Computed values

compound, space group, system, method, average volume per atom [Å³ per atom], experiment
C₁₄H₁₄N₄O₆, P1̄, at 6 GPa, PET-OMat-S+D3(BJ) (machine-learned potential), 7.4, "C14H14N4O6 (P-1) at ambient pressure: volume = 8.87 Å³/atom (100 K, diffraction)"
ZnCrO2, Cmmm, -, PBEsol, 10.4, -
RbAuSe, Cmcm, +2% biaxial strain in the (001) plane, PET-OMAD-S+D3(BJ) (machine-learned potential), 29.4, unstrained RbAuSe (Cmcm): volume = 31.76 Å³/atom (diffraction)
lithium orthotantalate (Li₃TaO₄), Pmn2₁, -, PET-MAD-S 1.6 (machine-learned potential), 11.2, "Li3TaO4 (C2/c): volume = 9.43 Å³/atom (293 K, diffraction)"